akimotoite (magnesium metasilicate) [#148], uniaxially strained by -1.5% along [1-100] | r²SCAN | average volume per atom 8.7 Å³ per atom [expt.: unstrained MgSiO3 (R-3): volume 8.75 Å³/atom (diffraction)]
VFe₈ [#139], -0.75% isotropic strain within the (001) plane | PBEsol (remark: doubtful) | average volume per atom 11.0 Å³ per atom
NbV₄Rh₅ [#123] | PBEsol | average volume per atom 13.6 Å³ per atom
Mg2Zn2SeTe3 [P3m1] | r²SCAN | average volume per atom 29.3 Å³ per atom
cubic perovskite BaFeO₃, uniaxially strained by +2.4% along [001] | MACE-MPA-0 (machine-learned potential) | average volume per atom 13.2 Å³ per atom [expt.: unstrained BaFeO3 (R3m): volume 13.08 Å³/atom (293 K, diffraction)]
Ca₂Ni₃CuSiGe [#156] | r²SCAN | average volume per atom 17.3 Å³ per atom
CaInBr6 [Fm-3m] | SCAN+rVV10 | average volume per atom 41.4 Å³ per atom
BaSrTi₂O₆ (BST50) [#123], -0.8% isotropic strain within the (001) plane | rigid-ion Morse (force field) | average volume per atom 12.4 Å³ per atom
CO2-III [Cmce] | LDA | average volume per atom 12.4 Å³ per atom [expt.: CO2 (Pa-3): volume 14.82 Å³/atom (150 K, diffraction)]
VMoCu₁₄ [#44] | r²SCAN | average volume per atom 12.0 Å³ per atom
CoCu [#166], P = 10 GPa | MEAM (force field) | average volume per atom 11.1 Å³ per atom
wurtzite-derived beta-copper gallium oxide, -2.4% isotropic strain within the (010) plane | r²SCAN | average volume per atom 11.6 Å³ per atom [expt.: unstrained CuGaO2 (Pna21): volume 11.90 Å³/atom (293 K, diffraction)]